- 10H-ZnS, started as P63mc: DFT (LDA) formation enthalpy -0.9 eV/atom [expt.: ZnS (F-43m): formation enthalpy = -206.1 kJ/mol]
- CaGe2SiS5 [Cm]: MACE-MPA-0 (machine-learned potential) formation enthalpy -0.6 eV/atom
- CaPbPt₃O₈ [R3m]: DFT-PBEsol (remark: doubtful: it includes the strain energy of another functional's geometry) formation enthalpy -1.1 eV/atom
- SbScS2Te [Imm2]: DFT-PBE formation enthalpy -0.7 eV/atom
- Sc₄Al₃N₇ [Cm]: DFT-PBEsol formation enthalpy -1.7 eV/atom
- Ag₂NiSn [Pmmn]: TPSS (remark: doubtful: it includes the strain energy of another functional's geometry) formation enthalpy 0.0 eV/atom
- V₃Sb₂Se₃ [P-62m]: DFT-PBEsol formation enthalpy -0.2 eV/atom
- NiAuIn₂ [P2/m]: DFT-r2SCAN (remark: doubtful: it includes the strain energy of another functional's geometry) formation enthalpy -0.2 eV/atom